- Ca4BiS2I (I4/mmm): r2SCAN meta-GGA mean electronic dielectric constant ε∞ 6.131, orientationally averaged refractive index in the long-wavelength limit 2.476
- K4SiCN4 (C2/m): r2SCAN meta-GGA mean electronic dielectric constant ε∞ 2.872, orientationally averaged refractive index in the long-wavelength limit 1.695
- ordered Cs0.5Na0.5MgAs (P4mm): r2SCAN meta-GGA (remark: doubtful) mean electronic dielectric constant ε∞ 6.200, orientationally averaged refractive index in the long-wavelength limit 2.490
- Li3BrI2 (I4/mmm): r2SCAN+D3(BJ) mean electronic dielectric constant ε∞ 3.580, orientationally averaged refractive index in the long-wavelength limit 1.892, birefringence (ne − no) -0.017
- KLuTe2 (R-3m): DFT (PBEsol) mean electronic dielectric constant ε∞ 7.016, orientationally averaged refractive index in the long-wavelength limit 2.649
- Mg2ZrS4 (C2/m): r2SCAN meta-GGA mean electronic dielectric constant ε∞ 5.731, orientationally averaged refractive index in the long-wavelength limit 2.394
- tetragonal yttrium oxyfluoride: r2SCAN meta-GGA mean electronic dielectric constant ε∞ 3.207, orientationally averaged refractive index in the long-wavelength limit 1.791, birefringence (ne − no) -0.122; vs measured: refractive index = 1.728 (tetragonal, at 589 nm, middle principal value)
- RaP2O6 (P-31m), constrained to the RaAs2O6 lattice: DFT-LDA mean electronic dielectric constant ε∞ 3.409, orientationally averaged refractive index in the long-wavelength limit 1.846, birefringence (ne − no) -0.087
- ordered Mg0.5Zn0.5GeO3 (C2/c): r2SCAN meta-GGA mean electronic dielectric constant ε∞ 3.434, orientationally averaged refractive index in the long-wavelength limit 1.853
- Cd3InGa2P3Se3 (Cm): DFT (PBEsol) (remark: doubtful) mean electronic dielectric constant ε∞ 9.990, orientationally averaged refractive index in the long-wavelength limit 3.161
- MgCdHgTe3 (Cm): DFT (PBEsol) (remark: doubtful) mean electronic dielectric constant ε∞ 9.353, orientationally averaged refractive index in the long-wavelength limit 3.058
- Ga2Te3 (gallium(III) telluride) (I41md), -1.5% equibiaxial strain in (001): DFT (PBEsol) (remark: doubtful) mean electronic dielectric constant ε∞ 8.604, orientationally averaged refractive index in the long-wavelength limit 2.933
- Lu2TaNbO8 (P2): DFT (PBEsol) mean electronic dielectric constant ε∞ 4.973, orientationally averaged refractive index in the long-wavelength limit 2.230
- ordered SrZr0.5Ti0.5O3 (Pm): DFT (PBEsol) mean electronic dielectric constant ε∞ 3.454, orientationally averaged refractive index in the long-wavelength limit 1.858
- NaLi2AcP2 (P-3m1), -4.5% equibiaxial strain in (0001): r2SCAN+D3(BJ) (remark: doubtful) mean electronic dielectric constant ε∞ 9.025, orientationally averaged refractive index in the long-wavelength limit 3.004
- yttrium orthoaluminate perovskite: DFT-LDA mean electronic dielectric constant ε∞ 4.160, orientationally averaged refractive index in the long-wavelength limit 2.039; vs measured: electronic permittivity = 3.7 (orthorhombic distorted perovskite (Pbnm), single crystal, along c, 300 K, spectroscopic ellipsometry), refractive index = 1.95